Computed values

We ran DFT (PBE) on As₃GaIn₅P₃ (space group P31m) (remark: doubtful) and found that its modulus of rigidity (Hill average) is 26.43 GPa, its polycrystalline Young's modulus (Hill) is 68.35 GPa, its Hill-averaged Poisson ratio is 0.293, its hardness (Vickers, empirical estimate) is 3.991 GPa, its polycrystalline longitudinal elastic wave velocity v_l is 4.276 km s⁻¹ and its polycrystalline transverse sound velocity is 2.314 km s⁻¹.

We ran GLLB-SC on the (100) surface of Ge₃Si₂Sn (space group Pmn2₁) (d_slab = 6.2 Å, hydrogen termination) and found that its calculated minimum vertical band gap is 2.261 eV.

We ran PET-MAD-S 1.6 (machine-learned potential) on C₁₂Ge₂PbSi₉ (space group P3m1) and found that its K_0 is 199 GPa.

We ran DFT (PBE) on a neutral N vacancy (next to 4 Mo and 2 W) in WMoN2 (space group Cmce) (32-atom cell) and found that its average outward displacement of the defect's nearest neighbors is 0.021 Å and its largest displacement of a host atom is 0.097 Å.

We ran r2SCAN meta-GGA on a neutral sulfur vacancy (VS) (site 3 of 4) in 6R-S₂Ta (space group R3m) (simulation box of 24 atoms) and found that its density of states within about 0.4 eV of the Fermi energy is 0.508 states/eV per atom.

When the (100) surface of NbP₂Ta (space group Imm2) (t_film = 9.9 Å) is calculated with DFT-LDA, the work function φ is 4.8 eV.

When AsB₂N (space group P3m1) is calculated with DFT (PBE), the Γ-point frequency of the computational cell's topmost phonon branch is 937.9 1/cm.

We ran PBE0@PBE on an ultrathin sheet of MoS₄W (space group C2/m) (1L) and found that its calculated minimum vertical band gap is 3.027 eV. When bulk MoS4W (alloy, P63/mmc) is measured, the smallest direct gap is 1.92 eV (80 K, reflectance).